When a rhodium-on-silicon substitution in orthorhombic CN$_4$Si$_2$ (Aea2, orthorhombic) (Rh doping level: 12.5%) is calculated with B3PW91, the calculated E$_{gap}$ (HOMO-LUMO) is 1.685 eV, the net spin magnetic moment per cell is 1 Bohr magnetons and the largest single-site spin moment (m$_{max}$) is 0.445 Bohr magnetons. We ran r2SCAN+D3(BJ) on neutral antisite sulfur on the selenium sublattice in orthorhombic MoSSe (Pmma, orthorhombic) (supercell of 24 atoms) and found that its mean outward relaxation of the nearest neighbours around the defect is -0.024 Å and its maximum host-atom displacement Δr$_{max}$ is 0.029 Å. When monoclinic MoO$_4$Zn (P2/c, monoclinic) is calculated with r2SCAN, the volume is 10.9 Å3/atom. Experimentally, MoO4Zn (P-1) has a volume of 14.27 Å³/atom (diffraction). When the (010) surface plane of monoclinic C$_3$Mo$_2$Ta$_2$ (C2/m, monoclinic) (t$_{film}$ = 6.2 Å) is calculated with r2SCAN+D3(BJ), the density of states N(E) averaged over approximately E$_F$ ± 0.2 eV is 0.591 states/eV per atom.